Simulation summary

Task: estimate the r2SCANh result for TiCdO3 (#26).
Answer: mean atomic volume 10.9 Å3/atom
Experimentally, TiCdO3 (Pna21) has a volume of 11.03 Å³/atom (diffraction).

Task: estimate the r2SCAN result for TaWO3F3 (R3m).
Answer: mean atomic volume 15.3 Å3/atom

Task: estimate the r2SCAN result for Os15PdSi16 (R3).
Answer: mean atomic volume 13.5 Å3/atom

Task: estimate the r2SCAN result for ReLaCs2N4 (#31).
Answer: mean atomic volume 22.8 Å3/atom

Q: What does r2SCAN+U give for CuCmO2 (#166)?
A: The mean atomic volume is 16.9 Å3/atom.

Q: What does r2SCAN give for TiPt2O6 (#136)?
A: The mean atomic volume is 10.8 Å3/atom.

Q: What does r2SCAN+rVV10 give for HgIn2Se3Br2 (C2)?
A: The mean atomic volume is 30.5 Å3/atom.

Task: estimate the r2SCAN+rVV10 result for Na2S3 (#63).
Answer: mean atomic volume 22.0 Å3/atom

Q: What does HSE06 give for Cs2Nd2SeO6TeI4 (#11)?
A: The mean atomic volume is 32.4 Å3/atom.

Q: What does r2SCAN give for GdLaO3 (#62)?
A: The mean atomic volume is 15.8 Å3/atom.

Q: What does r2SCAN give for Zr2Sc3MgN6 (#12)?
A: The mean atomic volume is 11.5 Å3/atom.

Q: What does r2SCANh give for InMnRb6O6 (#4)?
A: The mean atomic volume is 21.2 Å3/atom.

Task: estimate the r2SCAN result for Sr3Ga2O6 (I4/mmm).
Answer: mean atomic volume 13.6 Å3/atom

Task: estimate the r2SCAN result for HfScN2 (#166).
Answer: mean atomic volume 11.5 Å3/atom

Task: estimate the r2SCAN result for TeSe (#1).
Answer: mean atomic volume 32.2 Å3/atom

Q: What does HSE06+D3 give for WTeSe (#186)?
A: The mean atomic volume is 20.9 Å3/atom.

Task: estimate the r2SCAN+rVV10 result for Ga4SbAs3 (P-43m).
Answer: mean atomic volume 23.9 Å3/atom

Task: estimate the r2SCAN+D4 result for Al2Cd2Te5 (#164).
Answer: mean atomic volume 32.4 Å3/atom

Q: What does PBEsol give for Ti9Ge7 (P312)?
A: The mean atomic volume is 15.7 Å3/atom.

Q: What does r2SCAN give for CuKCs2SiTe4 (#19)?
A: The mean atomic volume is 37.8 Å3/atom.

Task: estimate the PBE0 result for Hf2Zn2LuF15 (#21).
Answer: mean atomic volume 17.6 Å3/atom

Q: What does r2SCAN give for AlFe4CuS8 (#160)?
A: The mean atomic volume is 17.5 Å3/atom.

Q: What does r2SCAN+rVV10 give for Pt3HgS4 (#14)?
A: The mean atomic volume is 19.6 Å3/atom.

Task: estimate the r2SCAN+rVV10 result for BaCu2SnTe2Se2 (P3121) (no spin).
Answer: mean atomic volume 29.0 Å3/atom